Relaxed structures from a DFT study of interstitial Ta in ZrSiO4 (I41/amd)

They can include metastable forms and reference structures, such as a clean host or a free molecule. Learned potentials proposed many of the starting structures, and made any amorphous part.

A periodic cell (O168Si42TaZr42, charge -2, atomic moments summing to 0.7 μB), relaxed in r2SCAN:
253
Lattice="-13.2452 0 5.988 -6.6226 -13.2452 0 3.3113 3.3113 14.9701" pbc="T T T"
O -4.501 -8.245 0.271
Si -3.3 -4.958 0.75
O -6.778 -10.279 1.19
O -7.105 -12.797 1.34
O -9.963 -12.791 1.835
O -3.292 -6.179 1.817
O -3.319 -3.743 1.827
Si -6.613 -4.952 2.245
Zr -3.328 -1.645 2.244
Si -6.871 -11.461 2.266
O -5.394 -8.27 2.64
O -7.835 -8.24 2.689
O -1.257 -1.747 2.701
O -5.414 -1.64 2.668
O -5.528 -11.624 3.225
O -12.053 -11.578 3.317
O -7.83 -4.95 3.32
O -5.392 -4.969 3.314
O -7.952 -11.416 3.437
Si -6.596 -8.266 3.733
Zr -3.295 -4.981 3.732
Si -6.625 -1.647 3.748
Zr -10.013 -11.579 3.777
Zr -9.921 -4.938 3.753
O -9.954 -9.482 4.168
O -3.3 -7.065 4.161
O -9.922 -7.039 4.175
O -3.327 -2.886 4.175
O -9.963 -2.836 4.187
O -3.312 -0.438 4.173
O -13.245 -9.485 4.795
O -6.577 -9.49 4.806
O -6.592 -7.052 4.814
O -13.222 -7.048 4.806
O -6.59 -2.875 4.807
O -6.621 -0.429 4.818
O -0.027 -0.445 4.795
Zr -13.333 -11.586 5.242
Si -9.927 -8.266 5.238
Zr -13.23 -4.966 5.242
Zr -6.601 -4.958 5.238
Si -3.307 -1.663 5.239
Zr -6.646 -11.59 5.259
Si -9.904 -1.601 5.259
O -15.388 -11.577 5.605
O -11.186 -11.587 5.675
O -8.738 -11.606 5.707
O -11.131 -4.969 5.666
O -8.693 -4.97 5.661
O -4.513 -4.979 5.66
O -2.073 -4.976 5.66
O -11.142 -8.277 6.313
O -8.697 -8.291 6.299
O -4.515 -8.288 6.298
O -15.308 -8.231 6.295
O -8.654 -1.709 6.284
O -4.518 -1.658 6.317
O -2.082 -1.663 6.309
O -11.113 -1.619 6.366
Si -16.767 -11.475 6.56
Zr -13.235 -8.283 6.73
Zr -6.605 -8.274 6.725
Si -9.91 -4.991 6.739
Si -3.293 -4.977 6.731
Zr -13.327 -1.686 6.702
Zr -6.604 -1.649 6.749
Si -9.969 -11.601 6.751
O -13.227 -3.789 7.136
O -13.258 -10.37 7.15
O -6.63 -10.37 7.156
O -13.221 -6.208 7.165
O -6.61 -6.189 7.159
O -6.579 -3.757 7.152
O -6.601 0.435 7.174
O -0.009 0.433 7.16
Ta -11.564 0.193 7.614
O -9.949 -10.377 7.817
O -16.459 -10.336 7.756
O -9.914 -6.226 7.793
O -3.294 -6.197 7.801
O -9.888 -3.809 7.836
O -3.289 -3.758 7.805
O -3.325 0.424 7.82
O -9.393 0.33 7.944
Si -13.234 -11.582 8.234
Si -6.631 -11.589 8.229
Zr -16.537 -8.308 8.215
Zr -9.921 -8.297 8.231
Zr -3.305 -8.295 8.209
Si -13.224 -4.983 8.229
Si -6.597 -4.968 8.231
Zr -3.28 -1.664 8.23
Zr -9.797 -1.709 8.33
O -7.833 -8.278 8.647
O -5.4 -8.272 8.642
O -14.441 -8.274 8.655
O -12.005 -8.292 8.661
O -12.025 -1.772 8.717
O -7.717 -1.737 8.672
O -5.319 -1.659 8.687
O -1.195 -1.645 8.651
O -11.996 -11.59 9.292
O -14.445 -4.968 9.303
O -12.009 -4.979 9.31
O -7.811 -4.972 9.309
O -5.376 -4.969 9.299
O -1.226 1.657 9.3
O 1.213 1.657 9.292
O -14.388 -11.506 9.367
Zr -16.503 -11.665 9.592
Si -13.227 -8.282 9.726
Si -6.616 -8.273 9.724
Zr -9.909 -4.99 9.726
Zr -3.288 -4.986 9.734
Si -13.278 -1.702 9.745
Si 0.019 -1.628 9.726
Zr -3.316 1.647 9.736
Si -6.533 -1.671 9.756
O -16.553 -9.514 10.121
O -9.913 -7.071 10.149
O -3.293 -7.073 10.14
O -9.913 -9.506 10.16
O -9.864 -2.938 10.228
O -3.268 -2.886 10.163
O -9.924 -0.483 10.24
O -3.278 -0.442 10.161
O -13.208 -9.485 10.816
O -6.632 -9.502 10.779
O -13.23 -7.059 10.797
O -6.616 -7.049 10.787
O -13.257 -2.893 10.844
O -6.556 -2.883 10.832
O -6.587 -0.442 10.815
O 0.009 -0.41 10.794
Zr -13.254 -11.582 11.229
Si -16.545 -8.307 11.198
Si -9.908 -8.285 11.229
Si -3.327 -8.308 11.211
Zr -13.229 -4.977 11.229
Zr -6.599 -4.973 11.232
Si -3.286 -1.662 11.229
Zr -0.006 1.679 11.225
Si -9.914 -1.704 11.277
O -17.81 -11.623 11.622
O -4.506 -4.963 11.635
O -4.531 1.651 11.648
O 2.08 1.665 11.638
O -15.327 -11.619 11.657
O -11.138 -4.981 11.657
O -8.69 -4.99 11.658
O -2.063 -4.986 11.66
O -2.096 1.654 11.655
O -4.571 -8.305 12.226
O -15.325 -8.297 12.277
O -11.136 -8.272 12.291
O -8.696 -8.275 12.303
O -11.147 -1.705 12.329
O -8.691 -1.682 12.345
O -4.507 -1.651 12.301
O -2.071 -1.64 12.303
Zr -13.232 -8.282 12.711
Zr -6.571 -8.266 12.739
Si -9.914 -4.971 12.722
Si -3.296 -4.974 12.723
Zr -13.234 -1.66 12.726
Zr -6.598 -1.65 12.74
Zr 0.015 -1.625 12.723
Si -9.957 1.633 12.678
Si -3.319 1.658 12.723
O -6.655 -10.364 13.139
O -13.236 -6.187 13.143
O -6.608 -6.164 13.146
O -0.024 0.453 13.143
O -13.241 -10.368 13.152
O -13.233 -3.746 13.153
O -6.605 -3.733 13.156
O -6.616 0.436 13.16
O -16.576 -10.387 13.757
O -9.951 -10.365 13.789
O -9.92 -6.185 13.797
O -3.356 -6.161 13.809
O -9.91 -3.75 13.795
O -3.297 -3.722 13.77
O -9.952 0.426 13.78
O -3.323 0.441 13.797
Zr -9.913 -8.273 14.211
Si -13.231 -4.968 14.215
Si -6.603 -4.952 14.224
Zr -9.911 -1.652 14.235
Zr -3.292 -1.643 14.22
Si -6.629 1.659 14.224
Si -0.052 1.67 14.216
Zr -3.136 -8.309 14.345
O -14.46 -8.282 14.615
O -12.017 -8.265 14.622
O -5.415 -8.251 14.615
O -12.006 -1.639 14.65
O -7.849 -8.271 14.656
O -7.821 -1.635 14.665
O -5.386 -1.637 14.655
O -1.212 -1.627 14.652
O -14.451 -4.958 15.282
O -12.005 -4.953 15.277
O -7.826 -4.955 15.291
O -5.396 -4.916 15.304
O -7.855 1.658 15.286
O -5.413 1.661 15.299
O -1.273 1.667 15.282
O 1.139 1.651 15.303
Si -13.241 -8.272 15.687
Si -6.61 -8.268 15.711
Zr -9.904 -4.955 15.71
Zr -3.291 -4.934 15.68
Si -6.602 -1.631 15.735
Zr -9.943 1.662 15.691
Zr -3.336 1.669 15.725
O -16.577 -9.507 16.088
O -9.942 -9.488 16.133
O -9.929 -7.044 16.134
O -9.901 -2.855 16.133
O -3.304 -2.851 16.133
O -9.922 -0.423 16.145
O -3.308 -0.418 16.15
O -13.235 -9.494 16.745
O -13.248 -7.033 16.737
O -6.622 -7.043 16.786
O -6.606 -2.85 16.805
O -13.231 -2.845 16.78
O -6.608 -0.41 16.806
Si -9.94 -8.266 17.199
Zr -6.597 -4.955 17.216
Zr -13.202 -4.92 17.192
Si -9.915 -1.644 17.216
Zr -6.641 1.693 17.236
O -8.681 -4.959 17.637
O -11.093 -4.888 17.584
O -8.731 1.681 17.629
O -4.542 1.665 17.655
O -15.34 -8.374 18.231
O -11.158 -8.263 18.258
O -11.142 -1.653 18.277
O -8.697 -1.647 18.287
Zr -13.25 -8.172 18.651
Si -9.909 -4.95 18.698
Si -9.949 1.665 18.704
O -12.986 -6.034 18.994
O -13.247 -3.672 19.133
O -6.639 2.92 19.139
O -9.944 0.419 19.746
O -9.974 2.862 19.796
Si -13.196 -4.924 20.17
O -14.37 -7.518 20.273
O -12.015 -1.635 20.632

A periodic cell (O168Si42TaZr42, atomic moments summing to 0.7 μB), relaxed in r2SCAN:
253
Lattice="-13.2452 0 5.988 -6.6226 -13.2452 0 3.3113 3.3113 14.9701" pbc="T T T"
O -4.525 -8.282 0.332
Si -3.31 -4.959 0.747
O -6.756 -10.324 1.146
O -7.127 -12.787 1.333
O -9.967 -12.794 1.83
O -3.3 -6.179 1.819
O -3.332 -3.745 1.822
Si -6.623 -4.959 2.249
Zr -3.341 -1.653 2.237
Si -6.883 -11.46 2.27
O -7.849 -8.278 2.684
O -5.41 -8.28 2.658
O -1.272 -1.751 2.697
O -5.417 -1.644 2.663
O -5.504 -11.608 3.165
O -12.041 -11.584 3.303
O -7.842 -4.96 3.321
O -5.402 -4.976 3.319
O -7.945 -11.395 3.445
Si -6.619 -8.275 3.745
Zr -9.933 -4.97 3.744
Zr -3.311 -4.961 3.746
Si -6.628 -1.657 3.742
Zr -9.99 -11.583 3.77
O -9.977 -9.494 4.17
O -9.934 -7.059 4.169
O -3.313 -7.064 4.169
O -9.957 -2.869 4.155
O -3.336 -2.879 4.171
O -3.31 -0.431 4.172
O -13.205 -9.496 4.802
O -6.58 -9.497 4.819
O -13.245 -7.06 4.809
O -6.623 -7.057 4.818
O -6.594 -2.878 4.809
O -6.625 -0.43 4.807
O -0.056 -0.413 4.791
Zr -13.196 -11.585 5.208
Si -9.94 -8.278 5.242
Zr -13.24 -4.978 5.236
Zr -6.617 -4.962 5.243
Si -9.882 -1.66 5.23
Si -3.305 -1.658 5.238
Zr -6.651 -11.58 5.28
O -15.244 -11.393 5.527
O -11.144 -11.588 5.675
O -8.716 -11.602 5.716
O -11.147 -4.986 5.654
O -8.711 -4.966 5.667
O -4.525 -4.982 5.666
O -2.088 -4.97 5.664
O -17.687 -11.613 5.817
O -15.331 -8.282 6.295
O -11.151 -8.275 6.321
O -8.71 -8.299 6.303
O -4.533 -8.272 6.317
O -8.66 -1.756 6.282
O -2.078 -1.665 6.304
O -11.122 -1.597 6.292
O -4.516 -1.65 6.316
Si -16.303 -11.462 6.705
Zr -13.242 -8.284 6.733
Zr -6.62 -8.272 6.739
Si -9.935 -4.987 6.737
Si -3.307 -4.978 6.739
Zr -13.347 -1.703 6.7
Zr -6.592 -1.657 6.743
Si -9.936 -11.599 6.767
O -13.214 -3.787 7.146
O -6.593 0.446 7.147
O -13.239 -10.37 7.162
O -6.62 -10.374 7.165
O -13.247 -6.209 7.163
O -6.624 -6.19 7.164
O -6.594 -3.753 7.16
O 0.003 0.434 7.165
Ta -11.587 0.211 7.491
O -9.426 0.454 7.635
O -9.945 -10.376 7.826
O -16.428 -10.326 7.829
O -9.926 -6.213 7.802
O -3.306 -6.197 7.814
O -9.963 -3.788 7.823
O -3.303 -3.759 7.811
O -3.316 0.423 7.827
Si -13.224 -11.591 8.235
Zr -9.934 -8.288 8.238
Zr -3.315 -8.288 8.235
Zr -16.552 -8.248 8.247
Si -13.24 -4.986 8.232
Si -6.614 -4.969 8.236
Zr -3.285 -1.67 8.236
Si -0.003 1.652 8.24
Zr -9.829 -1.703 8.27
O -14.463 -8.273 8.66
O -12.024 -8.285 8.662
O -7.84 -8.283 8.655
O -5.401 -8.279 8.661
O -7.75 -1.666 8.652
O -5.343 -1.658 8.672
O -1.201 -1.66 8.654
O -12.055 -1.602 8.678
O -14.423 -11.56 9.336
O -12.006 -11.599 9.305
O -14.464 -4.965 9.302
O -12.028 -4.989 9.314
O -7.836 -4.965 9.305
O -5.395 -4.977 9.31
O -1.224 1.651 9.307
O 1.216 1.655 9.305
Zr -16.536 -11.625 9.673
Si -13.244 -8.281 9.731
Si -6.623 -8.281 9.73
Zr -9.931 -4.98 9.728
Zr -3.307 -4.98 9.737
Si -13.296 -1.662 9.739
Si -6.56 -1.659 9.742
Si 0.016 -1.658 9.728
Zr -3.313 1.645 9.745
O -16.592 -9.508 10.148
O -9.933 -9.506 10.16
O -9.933 -7.066 10.152
O -3.286 -7.071 10.176
O -9.907 -2.901 10.183
O -3.291 -2.888 10.161
O -9.854 -0.451 10.156
O -3.286 -0.447 10.164
O -13.236 -9.495 10.808
O -6.626 -9.502 10.798
O -13.251 -7.061 10.804
O -6.624 -7.062 10.803
O -13.224 -2.871 10.814
O -6.587 -2.878 10.812
O -6.59 -0.441 10.814
O 0.009 -0.438 10.798
Si -16.566 -8.294 11.223
Si -9.938 -8.283 11.225
Si -3.296 -8.293 11.25
Zr -13.241 -4.973 11.226
Zr -6.619 -4.969 11.23
Si -9.909 -1.664 11.233
Si -3.295 -1.668 11.231
Zr -6.63 1.655 11.229
Zr -0.009 1.655 11.225
O -17.791 -11.622 11.601
O -15.344 -11.602 11.645
O -2.088 -4.964 11.648
O -4.538 1.647 11.65
O 2.081 1.645 11.636
O -11.153 -4.974 11.65
O -8.709 -4.977 11.651
O -4.527 -4.983 11.659
O -2.1 1.651 11.655
O -15.342 -8.294 12.292
O -11.16 -8.276 12.294
O -8.72 -8.278 12.297
O -4.529 -8.296 12.304
O -8.7 -1.669 12.315
O -4.516 -1.665 12.303
O -2.079 -1.665 12.306
O -11.147 -1.637 12.284
Zr -13.252 -8.282 12.717
Zr -6.626 -8.276 12.719
Si -9.931 -4.967 12.719
Si -3.303 -4.982 12.727
Zr -13.233 -1.661 12.726
Zr -6.61 -1.657 12.729
Zr 0.007 -1.655 12.722
Si -9.956 1.646 12.696
Si -3.323 1.651 12.723
O -13.254 -10.372 13.149
O -6.653 -10.371 13.138
O -13.247 -6.189 13.147
O -6.631 -6.182 13.144
O -13.238 -3.748 13.149
O -6.62 -3.745 13.148
O -0.03 0.435 13.139
O -6.63 0.432 13.154
O -16.588 -10.379 13.775
O -9.959 -10.371 13.787
O -9.936 -6.184 13.792
O -3.281 -6.197 13.8
O -3.306 -3.753 13.795
O -9.936 -3.744 13.789
O -9.952 0.435 13.783
O -3.328 0.431 13.794
Zr -9.942 -8.278 14.204
Si -13.243 -4.969 14.219
Si -6.624 -4.964 14.218
Zr -9.922 -1.652 14.219
Zr -3.306 -1.653 14.219
Si -6.639 1.654 14.219
Si -0.06 1.656 14.209
Zr -3.344 -8.307 14.267
O -14.471 -8.285 14.635
O -12.03 -8.278 14.641
O -7.869 -8.282 14.641
O -5.452 -8.245 14.612
O -12.012 -1.657 14.641
O -5.397 -1.657 14.648
O -1.219 -1.659 14.647
O -7.837 -1.657 14.653
O -14.461 -4.97 15.293
O -12.025 -4.97 15.292
O -7.844 -4.961 15.289
O -5.406 -4.953 15.292
O 1.131 1.648 15.298
O -7.858 1.654 15.292
O -5.423 1.656 15.296
O -1.278 1.658 15.278
Si -13.253 -8.282 15.703
Si -6.652 -8.273 15.713
Zr -9.934 -4.962 15.709
Zr -3.315 -4.934 15.704
Si -6.617 -1.654 15.721
Zr -9.944 1.656 15.708
Zr -3.338 1.655 15.715
O -16.544 -9.504 16.148
O -9.933 -9.5 16.121
O -9.926 -7.053 16.123
O -9.934 -2.873 16.136
O -3.314 -2.865 16.144
O -9.927 -0.433 16.142
O -3.313 -0.432 16.145
O -13.257 -9.499 16.781
O -13.257 -7.063 16.779
O -6.638 -7.052 16.784
O -13.236 -2.878 16.787
O -6.615 -2.872 16.795
O -6.622 -0.433 16.79
Si -9.937 -8.277 17.18
Zr -13.248 -4.961 17.209
Zr -6.627 -4.964 17.214
Si -9.931 -1.656 17.211
Zr -6.634 1.652 17.211
O -11.157 -4.979 17.642
O -8.717 -4.952 17.624
O -4.543 1.65 17.646
O -8.719 1.676 17.651
O -11.159 -8.286 18.229
O -15.329 -8.312 18.334
O -11.152 -1.665 18.28
O -8.71 -1.661 18.282
Zr -13.223 -8.269 18.665
Si -9.929 -4.965 18.704
Si -9.954 1.65 18.704
O -13.289 -6.186 19.128
O -13.246 -3.747 19.133
O -6.566 2.899 19.158
O -9.957 0.414 19.754
O -10.004 2.863 19.784
Si -13.249 -4.966 20.205
O -12.025 -1.649 20.632

A periodic cell (O168Si42TaZr42, charge +2, atomic moments summing to 0.8 μB), relaxed in r2SCAN:
253
Lattice="-13.2452 0 5.988 -6.6226 -13.2452 0 3.3113 3.3113 14.9701" pbc="T T T"
O -4.533 -8.291 0.333
Si -3.31 -4.949 0.744
O -6.746 -10.323 1.127
O -7.037 -12.775 1.244
O -9.942 -12.797 1.822
O -3.304 -6.169 1.817
O -3.326 -3.736 1.822
Si -6.863 -11.465 2.234
Zr -3.361 -1.653 2.244
Si -6.622 -4.947 2.253
O -7.841 -8.283 2.68
O -5.402 -8.289 2.66
O -1.259 -1.724 2.672
O -5.423 -1.639 2.672
O -12.033 -11.59 3.308
O -7.84 -4.957 3.325
O -5.4 -4.967 3.321
O -7.881 -11.441 3.437
Si -6.613 -8.285 3.745
Zr -9.931 -4.979 3.745
Zr -3.31 -4.948 3.748
Si -6.637 -1.655 3.747
Zr -9.979 -11.582 3.759
O -9.959 -9.506 4.166
O -9.934 -7.066 4.168
O -3.317 -7.051 4.163
O -9.955 -2.873 4.168
O -3.326 -2.867 4.167
O -3.3 -0.424 4.167
O -13.224 -9.512 4.805
O -6.558 -9.529 4.797
O -13.248 -7.075 4.81
O -6.621 -7.072 4.822
O -6.601 -2.875 4.816
O -6.631 -0.429 4.816
O -0.03 -0.405 4.775
Zr -13.205 -11.59 5.219
Si -9.935 -8.288 5.239
Zr -13.242 -5.003 5.225
Zr -6.617 -4.968 5.241
Si -9.876 -1.665 5.235
Si -3.292 -1.648 5.238
Zr -6.67 -11.587 5.319
O -15.304 -11.445 5.542
O -11.15 -11.596 5.67
O -8.722 -11.601 5.704
O -11.152 -4.988 5.661
O -8.711 -4.976 5.665
O -4.525 -4.971 5.666
O -2.088 -4.962 5.661
O -17.792 -11.76 5.998
O -15.34 -8.29 6.3
O -11.152 -8.291 6.315
O -8.704 -8.31 6.298
O -4.537 -8.26 6.32
O -8.67 -1.729 6.309
O -2.064 -1.655 6.3
O -11.136 -1.624 6.304
O -4.506 -1.643 6.312
Si -16.32 -11.47 6.747
Zr -13.243 -8.292 6.732
Zr -6.62 -8.265 6.742
Si -9.932 -5.009 6.733
Si -3.305 -4.968 6.738
Zr -13.41 -1.773 6.67
Zr -6.567 -1.666 6.739
Si -9.943 -11.602 6.763
O -13.231 -3.8 7.146
O -13.255 -10.383 7.162
O -6.624 -10.379 7.166
O -13.25 -6.221 7.16
O -6.623 -6.188 7.164
O -6.599 -3.752 7.161
O -6.618 0.437 7.158
O 0.007 0.438 7.165
Ta -11.591 0.085 7.491
O -9.518 0.465 7.736
O -9.944 -10.381 7.821
O -9.925 -6.225 7.803
O -3.307 -6.187 7.813
O -9.944 -3.802 7.821
O -3.299 -3.748 7.808
O -3.311 0.423 7.822
O -16.438 -10.328 7.853
Si -13.21 -11.597 8.239
Zr -9.935 -8.299 8.233
Zr -3.313 -8.271 8.235
Zr -16.551 -8.222 8.237
Si -13.242 -5.006 8.233
Si -6.614 -4.968 8.237
Zr -3.27 -1.663 8.239
Zr -9.762 -1.776 8.298
Si 0.001 1.652 8.25
O -14.469 -8.281 8.661
O -12.028 -8.296 8.656
O -7.84 -8.286 8.651
O -5.4 -8.276 8.664
O -7.733 -1.672 8.666
O -5.333 -1.654 8.667
O -1.191 -1.657 8.653
O -12.036 -1.626 8.671
O -18.641 -11.753 8.979
O -14.413 -11.569 9.347
O -11.998 -11.599 9.308
O -14.464 -4.972 9.302
O -12.023 -4.988 9.305
O -7.837 -4.962 9.306
O -5.396 -4.975 9.309
O -1.218 1.65 9.312
O 1.219 1.659 9.313
Si -13.245 -8.286 9.729
Si -6.625 -8.279 9.728
Zr -9.929 -5.003 9.738
Zr -3.307 -4.964 9.73
Si -13.299 -1.665 9.736
Si 0.023 -1.655 9.731
Zr -3.299 1.644 9.743
Zr -16.441 -11.546 9.773
Si -6.533 -1.656 9.752
O -9.939 -7.074 10.149
O -9.906 -0.427 10.132
O -16.577 -9.492 10.17
O -9.936 -9.51 10.157
O -3.277 -7.058 10.173
O -9.882 -2.888 10.185
O -3.287 -2.879 10.159
O -3.281 -0.44 10.164
O -13.245 -9.502 10.807
O -6.628 -9.496 10.802
O -13.248 -7.064 10.799
O -6.631 -7.061 10.802
O -13.223 -2.873 10.802
O -6.575 -2.874 10.818
O -6.58 -0.43 10.811
O 0.017 -0.436 10.802
Si -16.567 -8.26 11.235
Si -9.95 -8.29 11.222
Si -3.284 -8.278 11.239
Zr -13.241 -4.979 11.224
Zr -6.619 -4.965 11.229
Si -3.292 -1.66 11.232
Si -9.916 -1.64 11.23
Zr -6.586 1.658 11.249
Zr -0.005 1.654 11.23
O -17.783 -11.594 11.585
O -11.15 -4.969 11.644
O -8.71 -4.983 11.649
O -2.086 -4.953 11.646
O -15.347 -11.573 11.654
O -4.527 -4.964 11.654
O -4.525 1.652 11.652
O -2.092 1.659 11.657
O 2.087 1.682 11.651
O -15.343 -8.273 12.297
O -11.167 -8.279 12.293
O -8.733 -8.279 12.295
O -4.527 -8.269 12.298
O -4.514 -1.654 12.304
O -2.078 -1.66 12.308
O -11.15 -1.632 12.28
O -8.701 -1.627 12.302
Si -16.59 -11.583 12.714
Zr -13.254 -8.277 12.714
Zr -6.668 -8.271 12.701
Si -9.932 -4.964 12.719
Si -3.304 -4.951 12.716
Zr -13.226 -1.672 12.73
Zr -6.607 -1.657 12.732
Zr 0.006 -1.659 12.724
Si -3.311 1.66 12.728
O -6.659 -10.362 13.142
O -13.246 -6.188 13.143
O -6.624 -6.186 13.145
O -13.236 -3.749 13.145
O -6.627 -3.746 13.149
O -0.039 0.437 13.137
O -13.25 -10.37 13.15
O -6.627 0.44 13.15
O -16.596 -10.363 13.783
O -9.959 -10.365 13.792
O -9.941 -6.181 13.793
O -3.295 -6.182 13.781
O -9.93 -3.738 13.784
O -3.304 -3.741 13.8
O -9.963 0.445 13.782
O -3.324 0.441 13.798
Zr -9.954 -8.273 14.207
Zr -3.432 -8.235 14.178
Si -13.241 -4.97 14.217
Si -6.625 -4.965 14.218
Zr -9.919 -1.65 14.219
Zr -3.306 -1.637 14.22
Si -6.64 1.657 14.223
Si -0.083 1.658 14.202
O -14.471 -8.285 14.634
O -12.033 -8.28 14.638
O -7.874 -8.28 14.639
O -5.459 -8.254 14.604
O -12.009 -1.656 14.639
O -7.836 -1.651 14.649
O -5.397 -1.652 14.648
O -1.219 -1.653 14.647
O -14.458 -4.968 15.292
O -12.025 -4.968 15.292
O -7.841 -4.967 15.293
O -5.402 -4.956 15.289
O 1.116 1.645 15.287
O -7.861 1.656 15.293
O -5.428 1.657 15.302
O -1.285 1.665 15.286
Si -13.253 -8.284 15.697
Si -6.664 -8.274 15.71
Zr -9.934 -4.962 15.709
Zr -3.319 -4.908 15.712
Si -6.617 -1.655 15.72
Zr -9.944 1.661 15.718
Zr -3.347 1.662 15.719
O -9.936 -9.498 16.128
O -9.926 -7.054 16.128
O -9.93 -2.871 16.135
O -3.31 -2.856 16.149
O -9.928 -0.426 16.145
O -3.314 -0.422 16.148
O -16.531 -9.495 16.155
O -13.256 -9.498 16.784
O -13.25 -7.07 16.782
O -6.619 -7.059 16.785
O -13.234 -2.875 16.789
O -6.613 -2.873 16.795
O -6.623 -0.435 16.794
Si -9.928 -8.276 17.185
Zr -13.248 -4.954 17.205
Zr -6.627 -4.961 17.213
Si -9.93 -1.654 17.21
Zr -6.636 1.639 17.212
O -11.163 -4.991 17.644
O -8.718 -4.966 17.63
O -8.712 1.678 17.655
O -4.553 1.657 17.654
O -11.149 -8.286 18.244
O -11.15 -1.67 18.282
O -8.712 -1.66 18.286
O -15.335 -8.288 18.356
Zr -13.201 -8.277 18.628
Si -9.934 -4.979 18.703
Si -9.943 1.671 18.709
O -13.246 -3.762 19.131
O -13.31 -6.22 19.152
O -6.59 2.905 19.176
O -9.977 0.422 19.752
O -9.956 2.883 19.808
Si -13.256 -4.977 20.205
O -12.023 -1.646 20.631
